Calculated properties

crystal, space group, functional, result, measured
KDP-type NH₆AsO₄, -, DFT-PBEsol, computed band gap 4.39 eV, -
rutile MnF2, P42/mnm, "PET-OMATPES (a learned potential that was trained on r2SCAN), at its own relaxed structure and not DFT's", V/N 13.1 A^3/atom, volume 13.11 Å³/atom (diffraction)